First-principles data

* C18H10O4 (P-1): HSE06+D3(BJ) (remark: doubtful: the cell isn't fully relaxed) volume 10.0 Å³/atom; vs experiment: volume 10.14 Å³/atom (173 K, diffraction)
* CoFe3N4 (P-43m), (001) biaxial strain, ε = +1%: PET-OMat-S (machine-learned potential) energy relative to the unstrained cell 1.109 meV/atom, mean in-plane stress, positive in tension 1.945 GPa
* Co2Ni2GeSi (P4/mmm): TASK density of states within about 0.4 eV of the Fermi level 0.772 states/eV per atom
* Sn2Al2AgLiSe8 (Imm2), +1% [001] uniaxial strain: HSE calculated band gap 0.83 eV
* PbCa2Ba (Cmcm): r2SCAN-L density of states within about 0.2 eV of the Fermi level 0.423 states/eV per atom
* GaInAg2GeO6 (C2): HSE calculated band gap 2.18 eV
* Mg3P2O8 (Cmce), (001) biaxial strain, ε = +1%: GGA-PBEsol volume 10.0 Å³/atom; vs experiment: unstrained Mg3P2O8 (P21/c): volume 12.24 Å³/atom (296 K, diffraction)
* Hg3Se2Te (P31m): Stillinger-Weber (force field) volume 29.9 Å³/atom
* LaKO2 (P63/mmc): r²SCAN calculated smallest direct gap 4.302 eV
* monoclinic ZrO2 (P21/c): Hartree-Fock calculated smallest direct gap 14.08 eV; vs experiment: smallest direct gap 5.3 eV (monoclinic, electron energy loss spectroscopy)
* AlGaNSb (Pmn21): r2SCAN+D3(BJ) energy of formation -0.22 eV/atom
* AgAu3Ge (C2/c): LDA volume 16.8 Å³/atom